Computed values

Crystal	Space group	System	Method	Remark	Result	experiment
wurtzite ZnS	P63mc	-3% uniaxial strain along [0001], other dimensions held	PBE	-	directional harmonic mean hole mass ⟨1/mh*⟩⁻¹ 0.419 m_0; E(ε) − E(0) 8.738 meV/atom; σ_uniaxial (tensile > 0) -4.306 GPa	unstrained ZnS (P63mc): hole mass = 0.49 m_e (in the basal plane, top)
BaPb3F8	Pm-3m	-	PBEsol	doubtful	static εr 29.5	-
Pt2Si	#139	biaxially strained by +1% in the (001) plane	r²SCAN	-	ρph(300 K) in the ab plane 5.059 micro-ohm cm; phonon contribution to the c-axis resistivity at 300 K 4.014 micro-ohm cm; λ 0.296; conduction-electron mean free path at 300 K 34.34 nm	Pt2Si (I4/mmm): resistivity = 35.2 μΩ cm (film, 295 K, four-point probe)
rock-salt PbSe	#225	biaxially strained by -1.6% in the (001) plane	LDA	-	lowest Γ-point phonon frequency excluding acoustic modes (imaginary reported as negative) 38.12 cm⁻¹	-
Au	#225	-	r²SCAN	-	average volume per atom 17.5 A^3/atom	volume = 16.96 Å³/atom (diffraction)
rutile ZnF2	P42/mnm	+3% biaxial strain in the (001) plane	mBJ	-	computed band gap 6.71 eV	unstrained ZnF2 (P42/mnm): band gap = 7.0 eV
NiCoSi2	P4/mmm	on the lattice of RuCoSi2	LDA	without LO-TO splitting	top zone-centre optical mode 358 cm⁻¹	-
Ta2RuN3	#189	-	PBEsol	-	average volume per atom 10.9 A^3/atom	-
NaCl-type SnAs	-	uniaxial strain ε = +1% along [001]	LDA	-	average DOS within approximately ±0.2 eV of the Fermi level 0.311 states/eV per atom; average Fermi velocity 15.08 10⁵ m/s	-
SrPb3Se4	#221	-	PBE	doubtful	ΔE_mix vs. Fm-3m SrSe and Fm-3m PbSe -1.844 meV/atom	-
WTiC2	#25	-	PET-MAD-S 1.6 (machine-learned potential)	-	average volume per atom 10.5 A^3/atom	-
beta-cristobalite SiO2	#122	+2% uniaxial deformation along [001], cell otherwise fixed	TASK	-	computed band gap 8.72 eV	unstrained SiO2 (phase not stated): band gap = 9.2 eV
ZrAl3	Pm-3m	on the lattice of ZrIr3	r²SCAN	-	θD from the mean sound velocity 622.3 K	unstrained ZrAl3 (I4/mmm): Debye temperature = 575 K (from elastic constants, from measured room-temperature elastic constants)
TiHfCN	#123	-	r²SCAN	-	θD from the mean sound velocity 681.3 K	-
fcc Ir	Fm-3m	-3% biaxial strain in the (001) plane	r²SCAN	-	ρλ figure of merit for basal-plane transport 3.786 10⁻¹⁶ Ω m²; c-axis resistivity–mean free path product 3.270 10⁻¹⁶ Ω m²; E(ε) − E(0) 61.50 meV/atom; average in-plane stress (tensile positive) -24.35 GPa	-
MoH2	#225	-	r²SCAN	-	λ 0.956; conduction-electron mean free path at 300 K 2.835 nm	-
AlBNP	P3m1	-	PBEsol	-	bulk modulus B 171 GPa	-
zinc-blende AlSb	-	biaxially strained by -1.5% in the (110) plane	PBEsol	-	average volume per atom 28.6 A^3/atom	unstrained AlSb (F-43m): volume = 28.86 Å³/atom (diffraction)
A-type La2O3	-	uniaxial strain ε = +1% along [11-20]	HSE06@PBE	-	computed Eg^dir 5.824 eV	La2O3 (C-form, Ia-3): optical gap = 5.6 eV (film, onset of strong absorption, UV absorption edge)
β-Li3N	-	uniaxial strain ε = -3% along [1-100]	WC	-	average volume per atom 8.7 A^3/atom	unstrained Li3N (P6/mmm): volume = 11.36 Å³/atom (diffraction)
NbW3	Pm-3m	-	PBEsol	doubtful: the cell is unstable against strain in DFT	c11 -47.30 GPa; c12 418.6 GPa; c44 -198.5 GPa	-
BeHgS2	#160	uniaxial strain ε = +3.6% along [0001]	HSE06@PBE	-	computed band gap 1.47 eV	-
Ru2Al3	I4/mmm	-	PBEsol	-	electrical resistivity at 300 K 8.8 micro-ohm cm	-
cubic LiI	-	+2% uniaxial deformation along [001], cell otherwise fixed	PBEsol	-	⟨dNN⟩ 2.950 Å; shortest I–neighbor distance in the first coordination shell 2.950 Å; maximum distance from I to its first-shell neighbors 3.009 Å	-